Crystal  Symmetry  Case  expt.  Theory  Remark  Top optical phonon [cm-1]
hexagonal YSeH  P-6m2  +2.4% uniaxial strain along [11-20]  -  GGA-PBEsol  without LO-TO splitting  1110
rhombohedral CeCoO<sub>3</sub>  R-3c  -  -  PET-OMat-S (machine-learned potential)  without LO-TO splitting  622
rhombohedral NbSiC<sub>2</sub>  R3m  -  -  PET-OMat-S (machine-learned potential)  without LO-TO splitting  703
orthorhombic In<sub>2</sub>GaNAs<sub>2</sub>  Imm2  -  -  PET-MAD-S 1.6 (machine-learned potential)  without LO-TO splitting  430
monoclinic MnVBi<sub>2</sub>Br<sub>2</sub>  Pm  -  -  SevenNet-0 (machine-learned potential)  not the ground state; without LO-TO splitting  214
c-BN  -  -  highest zone-centre phonon 1055 cm⁻¹ (zinc blende, UV Raman)  DFT-LDA  without LO-TO splitting  1068
Hf2Au  I4/mmm  -  -  r2SCAN meta-GGA  without LO-TO splitting  169
NaSbS2  R-3m  -  -  rev-vdW-DF2  without LO-TO splitting  253